Task: estimate the HSE06 result for rubidium cadmium fluoride (RbCdF$_{3}$) (space group #167).
Answer: computed minimum direct energy gap 5.28 eV and computed band-gap energy (incl. SOC) 5.27 eV

Task: estimate the HSE06 result for NaSbS2 (space group C2/m).
Answer: computed minimum direct energy gap 0.87 eV, computed band-gap energy (incl. SOC) 0.85 eV and computed E$_{g}$^dir (with SOC) 0.85 eV
In the lab, NaSbS2 (alloy, Fm-3m) shows a smallest direct gap of 2.0 eV (film, optical absorption). In the lab, NaSbS2 (monoclinic, C2/c) shows a band gap of 1.73 eV (powder, 300 K, UV-Vis diffuse reflectance).